First-principles data

Crystal	Symmetry	System	Theory	Volume [Å³ per atom]	lab value
ordered CsO4I0.5Br0.5	I-4m2	+1.5% isotropic strain within the (001) plane	DFT (PBEsol)	21.5	-
MgIn2Se2Te2	P1	-	PET-OMat-S (machine-learned potential)	33.4	-
As4S3O	P1	-	DFT (LDA)	19.9	-
Al2NP	R3m	at 7.5 GPa	r2SCAN0	14.0	-
In2CF2	P-3m1	-	hybrid DFT (HSE06)	13.1	-
ZnN6	C2	-	PET-OMat-S (machine-learned potential)	15.4	-
lithium oxide	Fm-3m	-	DFT (LDA)	7.8	volume = 8.19 Å³/atom (diffraction)
Bi2Te3	C2/m	-	PET-OMat-S+D3(BJ) (machine-learned potential)	33.8	Bi2Te3 (R-3m): volume = 33.87 Å³/atom (diffraction)
CaNi2P2	I4/mmm	-	hybrid DFT (HSE06)	14.0	-
CoIn4	I4/mmm	-	DFT (LDA)	21.7	-
MgPt6Pd	Fm-3m	-	EAM (force field)	15.2	-
MgPt2In	P4/mmm	-	hybrid DFT (HSE06)	16.7	-